DFT results

At the full matrix elements in PBEsol, on HSE06's bands level, CaGa2O4 in P21/m (carriers: electrons) shows a μ_e from full e–ph matrix elements of 170 cm² V⁻¹ s⁻¹.

According to derived from AMSET without the carriers' screening of phonons (r2SCAN's bands fitted to HSE06's, with spin-orbit coupling), and from the phonons' Boltzmann equation (r2SCAN), AlGa4InRu2 in Pnnm (temperature: 300) has a dimensionless figure of merit at 600 K, optimized over hole concentration, with the phonon thermal conductivity scaled from 300 K of 0.55.

According to r2SCAN meta-GGA, CsNbO3 (cesium metaniobate) in P2_1/c has a compression modulus of 44 GPa.

At the r2SCAN meta-GGA level, the Be2LiBO4(210) surface in Pc shows a surface energy σ of 1.1 J/m2.

According to r2SCAN meta-GGA, ZrMg4N3 in R-3m has a calculated density of 3.33 g cm⁻³, an energy above the lowest-energy combination of other phases of 114 meV atom⁻¹, an atomization energy per atom of 4.34 eV per atom and a density of states at the Fermi level of 0.14 per eV per atom.

According to r2SCAN+rVV10, TlBiPo2 in R-3m has a shear elastic modulus of 19 GPa and a modulus of elasticity of 48 GPa.

According to r2SCAN+rVV10, KInTe2 in I4/mcm has a cell volume per atom of 34 A^3/atom. When KInTe2 (I4/mcm) is measured, the volume is 33.53 Å³/atom (diffraction).

At the r2SCAN meta-GGA level, IrTc7 in P-6m2 shows a magnetic moment of 0.0 μB/atom.

At the r2SCAN meta-GGA level, BePtZr in Pnma shows an E_p,mid/E_p,max of the three principal plasma energies of 0.82, a planar-surface α_s of 44 %, a daylight transmittance at a film thickness of 10 nm of 28 %, a −Re(ε)/Im(ε) at a wavelength of 633 nm of 0.07, a spectral reflectance at 633 nm of 53 % and a reflectance difference between polarizations at 633 nm of 10 points.

At the r2SCAN+rVV10 level, In7Pd9Se4 in R-3m shows a compression modulus of 97 GPa.

At the HSE06 hybrid DFT level, SnRb4CsP3 in C2/m shows a calculated band gap of 1.4 eV.

According to r2SCAN meta-GGA, GeTe3 in P3m1 has a magnetic moment of 0.0 μB/atom.

At the r2SCAN meta-GGA level, SbAs3O6 in Pc shows a calculated density of 4.17 g cm⁻³, an energy above the lowest-energy combination of other phases of 10 meV atom⁻¹ and an atomization energy per atom of 4.12 eV per atom.

According to HSE06 hybrid DFT, Lu3GdO6 in Pm has a calculated band gap of 5.3 eV.

According to r2SCAN meta-GGA, In13Ni4Th3 in Pm-3n has a shear elastic modulus of 33 GPa and a modulus of elasticity of 88 GPa.

At the an independent-particle absorption spectrum (r2SCAN, shifted to HSE06's gap) level, Zr3YKCs8Sb8 in C2 shows a calculated absorption onset relative to the band gap of 0.15 eV.

At the r2SCAN+rVV10 level, CdTe3 in Im-3m shows a ΔE_f of -0.2 eV per atom.

At the r2SCAN meta-GGA level, Sc18O4N13H in P4/mmm shows a shear elastic modulus of 147 GPa and a modulus of elasticity of 354 GPa.

According to r2SCAN, with a whole hole, RuScNOF6 in Aea2 (element: O, hole: whole) has a position of the first maximum in the first derivative of the full-core-hole O K-edge XAS spectrum of 533.3 eV, an O K-edge first-peak energy with a full core hole of 533.7 eV, a σ_abs at the first O K-edge XAS peak (FCH) of 4.107 Mb and an O K-edge XAS energy at maximum intensity, E_max (FCH) of 533.7 eV.

According to HSE06 hybrid DFT, Zn2CdMgSe4 in I-42m has a calculated band gap of 2.4 eV.

At the DFT (PBEsol) level, BeThB3 in P4/mbm shows a cell volume per atom of 12 A^3/atom.

According to r2SCAN+rVV10, WB2S4 in P-3m1 has a compression modulus of 59 GPa.

At the r2SCAN+rVV10 level, Mg4HgZn3Te8 in P-4 shows a cell volume per atom of 31 A^3/atom.

According to r2SCAN meta-GGA, K2Ca6Si4O15 in P2/c has a shear elastic modulus of 60 GPa and a modulus of elasticity of 149 GPa.